Computed values

hybrid DFT (HSE06) predicts that orthorhombic PbSrHf2O6 in Pmm2 has a theoretical electronic band gap of 4.6 eV.
GW (G0W0@PBE) predicts that trigonal ordered GaP0.5As0.5 in P3m1 (under biaxial strain of -2% in the (10-10) plane) has a theoretical min. direct gap of 1.383 eV. In the lab, GaP0.5As0.5 (alloy, F-43m) shows a smallest direct gap of 2.04 eV (polycrystal, 1e+17 carriers per cm³, 300 K, electroreflectance).
PET-OMAD-S (machine-learned potential) predicts that tetragonal ordered GaP0.25As0.5Sb0.25 in I-42m has a softest optical mode frequency at q = 0 (negative if unstable) of 74.36 cm-1.
RPBE predicts that orthorhombic HfZr2SiO8 in Pmmm has an electron effective mass m* of 0.56 m0.
MACE-MPA-0 (machine-learned potential) gives rhombohedral ordered Mg0.5Cd0.5S in R3m (under biaxial strain of -1.5% in the (10-10) plane) a strain energy of 2.514 meV atom⁻¹ and an average in-plane stress (tensile positive) of -1.081 GPa.
hybrid DFT (HSE06) predicts that trigonal WZrS2Te2 in P3m1 has a theoretical electronic band gap of 0.0 eV.
DFT (PBE) predicts that a 2D form of AlAs has an ionization potential of 5.2 eV.
DFT (PBE) predicts that cubic BaTaO3 in Pm-3m has a theoretical density of 8.710 g cm⁻³, an average nearest-neighbor distance ⟨d_NN⟩ of 2.230 Å, a cell parameter a of 4.118 Å and an average nearest-neighbor distance at the 6-coordinate Ta site of 2.059 Å.
HSE06@PBE gives CaAl2HfO6 in Imm2 (-1.2% uniaxial strain along [100]) a theoretical min. direct gap of 6.149 eV.
rSCAN gives BiSi3 in Im-3m a mean density of states in a window of roughly ±0.2 eV centred on E_F of 0.529 states/eV per atom.
DFT (r2SCAN) gives Ca2SbH in P-6m2 (at 6 GPa) a cell parameter a of 4.882 Å, a unit-cell edge length c of 5.698 Å, a theoretical density of 2.865 g cm⁻³, an average nearest-neighbor distance ⟨d_NN⟩ of 2.819 Å and an average nearest-neighbor distance at the 5-coordinate Sb site of 2.831 Å.
DFT (PBE) gives trigonal ordered Cd0.5Hg0.5BeS2 in P3m1 a c13 of 42.15 GPa, a c33 of 166.3 GPa, a c44 of 25.75 GPa, a Poisson's ratio from the Hill-averaged bulk and shear moduli of 0.310, a longitudinal sound velocity v_l (polycrystalline) of 4.572 km/s and a S-wave velocity of the polycrystalline material of 2.398 km/s.
SCAN predicts that rhombohedral ordered Cd0.8Zn0.2S0.4Te0.6 in R3m has a m_h* (harmonic average over directions) of 0.197 m0.
SevenNet-0 (machine-learned potential) gives monoclinic ordered Mg0.5Zn0.5O in C2/m a volume of 10 Å³/atom.
PBE+D3(BJ) gives WZrSe4 in P-6m2 (on the lattice of WMoSe4) an average nearest-neighbor distance ⟨d_NN⟩ of 2.580 Å and an average nearest-neighbor distance at the 6-coordinate Zr site of 2.630 Å.
rev-vdW-DF2 predicts that monoclinic K2GeO3 in C2/c (remark: doubtful: it includes the strain energy of another functional's geometry) has an E_f of -1.7 eV/atom.
rev-vdW-DF2 predicts that trigonal WVSeTe3 in P3m1 (under biaxial strain of +1.2% in the (0001) plane) (remark: doubtful) has a mean density of states in a window of roughly ±0.2 eV centred on E_F of 0.247 states/eV per atom and a spin polarization ratio near the Fermi energy of -22.47 %.
HSE06@PBE gives stishovite (SiO2) in P42/mnm (-3% [100] uniaxial strain) a theoretical electronic band gap of 7.7 eV. Experimentally, unstrained SiO2 (P42/mnm) has an optical gap of 8.75 eV (single crystal, 290 K, optical absorption threshold).
PBE+U predicts that monoclinic K2MnFeF8 in P21/c has a largest on-site spin moment of 4.410 μ_B.
revPBE gives tetragonal LiAs in P4/mmm a mean density of states in a window of roughly ±0.2 eV centred on E_F of 0.273 states/eV per atom, an orientationally averaged unscreened plasma frequency of 8.991 eV, an ab-plane unscreened plasma frequency of 10.58 eV, a Drude plasma energy ħω_p along the c axis of 4.298 eV, a bulk resistivity × MFP, directional mean of 8.910 10⁻¹⁶ Ω m² and a ρ_0λ within the basal plane of 6.800 10⁻¹⁶ Ω m².
BLYP gives trigonal NbMoS3Se in P3m1 a mean density of states in a window of roughly ±0.2 eV centred on E_F of 0.463 states/eV per atom.
DFT (PBE) gives rhombohedral ordered RuCo2In0.5Al0.5 in R-3m (at the lattice parameters of Fe2Co4InAl) a mean density of states in a window of roughly ±0.2 eV centred on E_F of 0.771 states/eV per atom, a spin polarization ratio near the Fermi energy of -30.26 % and a largest on-site spin moment of 1.478 μ_B.
DFT (PBE) predicts that RuMoN2 in P-3m1 has a volume of 10 Å³/atom.
DFT (PBEsol) gives 3C-AlN (under biaxial strain of +0.75% in the (111) plane) a theoretical electronic band gap of 3.1 eV. In experiments on unstrained AlN (zincblende, F-43m), the band gap is 5.34 eV.